Calculated properties

| formula | symmetry | system | theory | result | measured |
|---|---|---|---|---|---|
| ZrHg3 | Pm-3m | Sn substituting for Zr, 1 in 8 | DFT-PBEsol | a-axis length 4.390 Å; average distance from the dopant site to its 12 nearest neighbors 3.174 Å; volume change per atom 1.450 % | - |
| shandite Co₃InSnS₂ | - | Al_Sn, 1/4 substitution | DFT-PBE | a-axis length 5.265 Å; lattice parameter c 13.62 Å; average distance from the dopant site to its 6 nearest neighbors 2.573 Å; volume change per atom -1.558 % | - |
| ZnGePAs | R3m | Al_Zn, 14.3% Al substitution | DFT-PBE | a-axis length 4.013 Å; lattice parameter c 19.27 Å; average distance from the dopant site to its 4 nearest neighbors 2.428 Å; volume change per atom 0.581 % | - |
| SnGe | F-43m | Ga substituting for Sn, 1 in 16 | DFT-PBEsol | a-axis length 6.082 Å; average distance from the dopant site to its 4 nearest neighbors 2.485 Å; volume change per atom -1.375 % | - |
| Sb₂Se₂Te | R3̄m | +3% biaxial strain in the (0001) plane, indexed on the ordered cell | PBE+D3(BJ) | a-axis length 4.232 Å; lattice parameter c 27.96 Å | unstrained Sb2Se2Te (hexagonal, R-3m): a = 4.12, c = 29.5 Å (single crystal, approximate, end of single-phase solid solution range) |
| ordered In₀.₅Ga₀.₅As₀.₅Sb₀.₅ | P3m1 | Si_As, 1/9 substitution | DFT (LDA) | a-axis length 4.218 Å; lattice parameter c 7.136 Å; average distance from the dopant site to its 4 nearest neighbors 2.468 Å; volume change per atom -0.944 % | - |
| wurtzite CuI | P6₃mc | - | DFT-PBE | a-axis length 4.310 Å; lattice parameter c 7.090 Å; mass density 5.545 g/cm³; average nearest-neighbor distance 2.644 Å; separation of the closest pair of atoms 2.644 Å | a = 4.31 Å (wurtzite, 298 K); CuI (F-43m): density = 5.63 g/cm³ (298 K) |
| GeSi2 | Pm | Ga substituting for Si (site 6 of 8), 12.5% Ga | DFT-PBE | a-axis length 6.855 Å; unit-cell edge length b 3.939 Å; lattice parameter c 9.737 Å; average distance from the dopant site to its 4 nearest neighbors 2.464 Å; volume change per atom 1.724 % | - |
| ordered Si₀.₈₇₅Ge₀.₁₂₅ | Cm | - | DFT-PBEsol | a-axis length 14.36 Å; unit-cell edge length b 3.853 Å; lattice parameter c 6.672 Å | - |
| ordered Hf₀.₄Ti₀.₆N | I4/mmm | - | DFT (r2SCAN) | a-axis length 3.095 Å; lattice parameter c 21.84 Å | - |
| ordered Cd₀.₅Zn₀.₅S | R3m | - | DFT-PBEsol | a-axis length 3.943 Å; lattice parameter c 19.56 Å | - |
| ScGa2AlO6 | R3 | - | DFT-PBE | a-axis length 5.089 Å; lattice parameter c 13.58 Å | - |
| In₆AlAs₄Sb₃ | Imm2 | Si_As (site 2 of 4), 25% Si substitution | DFT (LDA) | a-axis length 4.280 Å; unit-cell edge length b 4.335 Å; lattice parameter c 43.98 Å; average distance from the dopant site to its 4 nearest neighbors 2.620 Å; volume change per atom -0.591 % | - |
| BiSb₃Te₆ | - | two-dimensional structure | DFT (LDA) | a-axis length 4.215 Å; unit-cell edge length b 7.312 Å; thickness d from the bottommost to the topmost atom 7.355 Å | - |
| FeCo₄ | C2/m | - | DFT-PBEsol | a-axis length 8.141 Å; unit-cell edge length b 2.467 Å; lattice parameter c 6.031 Å; mass density 9.171 g/cm³; average nearest-neighbor distance 2.432 Å; lattice angle β of the conventional cell 119.3 degrees | - |
| Hf₃Si₃P₈ | Imm2 | - | DFT (LDA) | a-axis length 7.072 Å; unit-cell edge length b 7.509 Å; lattice parameter c 10.02 Å | - |
| ordered NbSe₁.₅Te₀.₅ | P3m1 | +1% biaxial strain in the (0001) plane | PBE+D3(BJ) | a-axis length 3.507 Å; lattice parameter c 12.36 Å | - |
| Ni₃Al₅ | C2/m | - | DFT-PBEsol | a-axis length 9.320 Å; unit-cell edge length b 5.417 Å; lattice parameter c 4.398 Å | - |
| Sn₂CGe | P4̄m2 | - | DFT (r2SCAN) | a-axis length 3.931 Å; lattice parameter c 5.663 Å | - |
| D023 ZrAl3 | I4/mmm | - | DFT (r2SCAN) | a-axis length 4.000 Å; lattice parameter c 17.23 Å | a = 4.016, c = 17.32 Å (tetragonal) |
| Li₂FeCoO₄ | R3̄m | Zn_Li, 1/8 substitution | DFT-PBEsol | a-axis length 2.823 Å; lattice parameter c 28.36 Å; average distance from the dopant site to its 6 nearest neighbors 2.065 Å; volume change per atom 3.085 % | - |
| MgAg₃ | Cmmm | Al_Mg, 1/8 substitution | DFT-PBE | a-axis length 5.880 Å; unit-cell edge length b 8.071 Å; lattice parameter c 3.036 Å; average distance from the dopant site to its 12 nearest neighbors 2.916 Å; volume change per atom -0.673 % | - |
| Mo₄AlS₈ | I4̄m2 | Sb_S (3-fold site), 1/16 substitution | DFT (r2SCAN) | a-axis length 6.945 Å; lattice parameter c 9.807 Å; average distance from the dopant site to its 3 nearest neighbors 2.645 Å; volume change per atom 1.169 % | - |
| MgInAl₂Si₂ | Pmn2₁ | - | DFT (LDA) | a-axis length 4.001 Å; unit-cell edge length b 7.287 Å; lattice parameter c 7.519 Å; mass density 3.776 g/cm³; average nearest-neighbor distance 2.639 Å; separation of the closest pair of atoms 2.524 Å | - |
| RbLi₂CaSe₄ | Cm | - | DFT (LDA) | a-axis length 5.569 Å; unit-cell edge length b 5.569 Å; lattice parameter c 11.61 Å | - |
| YCo5 | P6/mmm | Zn substituting for Co (6-fold site), 6.67% Zn | DFT-PBEsol | a-axis length 4.852 Å; lattice parameter c 3.892 Å; average distance from the dopant site to its 6 nearest neighbors 2.429 Å; volume change per atom 0.949 % | - |
| ordered CdTe₀.₅Se₀.₅ | P4̄m2 | - | DFT-PBE | a-axis length 4.537 Å; lattice parameter c 6.401 Å; mass density 5.437 g/cm³; average nearest-neighbor distance 2.746 Å; mean Cd–neighbor distance (4 nearest neighbors) 2.778 Å | - |
| CaZnO₂ | P3m1 | Cu_Ca (site 1 of 3), 1/12 substitution | DFT-PBEsol | a-axis length 3.461 Å; lattice parameter c 16.35 Å; average distance from the dopant site to its 4 nearest neighbors 2.033 Å; volume change per atom -1.718 % | - |
| MgTiCu₂ | P4/mmm | Ta_Ti, 25% Ta substitution | DFT-PBE | a-axis length 3.090 Å; lattice parameter c 6.404 Å; average distance from the dopant site to its 8 nearest neighbors 2.668 Å; volume change per atom 0.177 % | - |
| RuNiSi4 | P4/mmm | Ir substituting for Ru, 1 in 4 | DFT-PBE | a-axis length 3.918 Å; lattice parameter c 5.606 Å; average distance from the dopant site to its 8 nearest neighbors 2.473 Å; volume change per atom 0.489 % | - |
| arsenopyrite FeAsS | - | - | DFT-PBEsol | a-axis length 5.661 Å; unit-cell edge length b 5.593 Å; lattice parameter c 5.684 Å; mass density 6.492 g/cm³; average nearest-neighbor distance 2.224 Å; lattice angle β of the conventional cell 112.2 degrees | a = 5.761, b = 5.684, c = 5.767 Å (single crystal, 298 K, single-crystal X-ray diffraction, on the paper's own axes), density = 6.07 g/cm³ (arsenopyrite) |
| ordered TiSi₀.₅Ge₀.₅ | P2₁/m | - | DFT-PBEsol | a-axis length 5.022 Å; unit-cell edge length b 3.633 Å; lattice parameter c 13.42 Å; mass density 5.420 g/cm³; average nearest-neighbor distance 2.500 Å; lattice angle β of the conventional cell 100.4 degrees | - |